{"formula": "orthorhombic Sb2GaP3", "sg": "Imm2", "case": "in the unit cell of In2GaP3", "xc": "PBE+D3(BJ)", "calculated E_gap [eV]": 0.0}
{"formula": "hexagonal ZnSe", "sg": "P6_3mc", "case": "in the unit cell of ZnS", "xc": "PBE0@PBE", "calculated E_gap [eV]": 3.7, "experiment": "unstrained ZnSe (wurtzite, P63mc): band gap = 2.8 eV"}
{"formula": "TlF", "case": "sheet", "xc": "GLLB-SC", "calculated E_gap [eV]": 6.3}
{"formula": "orthorhombic TiSiO4", "sg": "C222_1", "case": "in the unit cell of GeSiO4", "xc": "PBE", "calculated E_gap [eV]": 4.1}
{"formula": "rhombohedral ScBiO3", "sg": "R3c", "case": "(0001) biaxial strain, ε_∥ = -1.5%, ε_⊥ = 0", "xc": "PBE", "calculated E_gap [eV]": 3.0}
{"formula": "tetragonal SnHfSrBaO6", "sg": "P4_2/m", "xc": "HSE06@PBE", "calculated E_gap [eV]": 5.9}
{"formula": "tetragonal ZrHfCa2O6", "sg": "I4/m", "case": "in the unit cell of Sr2HfZrO6", "xc": "HSE06@PBE", "calculated E_gap [eV]": 5.8}
{"formula": "rock-salt AlAs", "case": "(001) biaxial strain, ε_∥ = +3%, ε_⊥ = 0", "xc": "PBEsol", "calculated E_gap [eV]": 0.0, "experiment": "unstrained AlAs (phase not stated): band gap = 2.24 eV (4 K)"}
{"formula": "Janus SnSSe", "case": "1 GPa", "xc": "GW (G₀W₀@LDA)", "calculated E_gap [eV]": 1.1, "experiment": "SnSSe (alloy, P-3m1): band gap = 1.59 eV (nanostructure, diffuse reflectance)"}
{"formula": "CoNi5O6", "sg": "P-3m1", "case": "+2.4% biaxial strain in the (0001) plane, other dimensions held", "xc": "PBEsol", "calculated E_gap [eV]": 0.0}
{"formula": "trigonal HfSi7C8", "sg": "P3m1", "xc": "HSE06@PBE", "calculated E_gap [eV]": 1.8}
{"formula": "rhombohedral Hg2Cd5S7", "sg": "R3m", "xc": "LDA", "calculated E_gap [eV]": 0.2}
{"formula": "cubic SnAgNi2", "sg": "Fm-3m", "xc": "LDA", "calculated E_gap [eV]": 0.0}
{"formula": "GaBN2", "sg": "Pmm2", "case": "at 1.5 GPa", "xc": "r²SCAN+rVV10", "calculated E_gap [eV]": 2.7}
{"formula": "CsRbBa2I6", "sg": "P4/mmm", "case": "at 2 GPa", "xc": "r2SCAN", "calculated E_gap [eV]": 4.1}
{"formula": "hexagonal ReScC2", "sg": "P6_3/mmc", "xc": "PBE", "calculated E_gap [eV]": 0.0}